DFT results

compound	symmetry	case	method	remark	average volume per atom [Å³/atom]	experiment
tetragonal V5Mn4Cu	No. 123	-	r2SCAN	-	12	-
trigonal Sn5SiGe6	No. 156	ε_biax = -2% in the (0001) plane	GFN1-xTB (tight binding)	-	27	-
orthorhombic Ba2CuPd3Zn4	No. 21	-	PBEsol	-	20	-
orthorhombic Fe3Co2PtNi2	No. 69	-	r2SCAN	doubtful: it relaxed to a cell whose proportions differ from the given one's by over 8%	12	-
K2SnHfSe4	Cmmm	P2/m order with 62% unlike pairs	PBEsol	-	27	-
LiC2S2	C2/m	-	PBEsol	-	18	-
Pt	R-3m	-2% biaxial strain in the (0001) plane	TM	-	15	unstrained Pt (Fm-3m): volume 15.08 Å³/atom (diffraction)
monoclinic Sn2Pt2S3Se5	No. 6	-	rev-vdW-DF2	-	22	-
tetragonal Sn2GePb	No. 122	-	BEEF-vdW	-	36	-
A15 Mo3Al	Pm-3n	+2% uniaxial strain along [111]	PBEsol	-	15	-
cubic Ni7Mg	No. 225	-	EAM (force field)	-	13	-
Mg3Pd4In2	P-3m1	-	MACE-MPA-0 (machine-learned potential)	-	17	-
hexagonal Mg6MnAs2	No. 189	-	r2SCAN	-	20	-
orthorhombic LaIrAg	No. 74	-	PBEsol	-	20	-
trigonal GeSi10C5	No. 156	at 16 GPa	GFN1-xTB (tight binding)	-	12	-
orthorhombic Pd2In	No. 62	-	PBEsol	-	16	-
rhombohedral ZnInF6	No. 148	uniaxially strained by +2.4% along [0001]	r2SCAN	-	13	-
tetragonal W2Fe6SiGe3	No. 107	ε_biax = -1.2% in the (001) plane	r2SCAN	-	12	-
orthorhombic B3Al4As6Bi	No. 44	-	r2SCAN	-	20	-
orthorhombic SrYAgSe3	No. 63	-	PET-OMAD-S (machine-learned potential)	-	25	-
tetragonal Fr2PdF5	No. 123	ε_biax = -0.5% in the (001) plane	r2SCAN	-	23	-
D022 VNi3	-	-	r2SCAN	-	11	volume 11.31 Å³/atom (diffraction)
trigonal GaInP2	No. 156	-	GFN1-xTB (tight binding)	-	24	-
Ni7AuIn4	P-6m2	-	SCAN	doubtful: the cell isn't fully relaxed	14	-
trigonal FeC6Sn2N6	No. 147	-	r²SCAN+rVV10	-	15	-
monoclinic Co2Ni3Pd3	No. 10	-	SevenNet-l3i5 (machine-learned potential)	-	13	-
monoclinic VNbCN	No. 12	at 9 GPa	PET-MAD-S 1.6 (machine-learned potential)	-	10	-
LiInC	P63/mmc	-	r2SCAN	-	15	-
tetragonal Sr2IrH5	No. 107	-	r2SCAN	-	14	-
cubic Ba2NbIrO6	No. 225	-	SevenNet-l3i5 (machine-learned potential)	-	14	-
SnGe3O4	R-3m	-	SevenNet-0 (machine-learned potential)	doubtful: it relaxed to a cell whose proportions differ from the given one's by over 8%	17	-
SrO	P63/mmc	+2% biaxial strain in the (11-20) plane	PET-OMat-S+D3(BJ) (machine-learned potential)	-	17	unstrained SrO (Fm-3m): volume 17.19 Å³/atom (298 K, diffraction)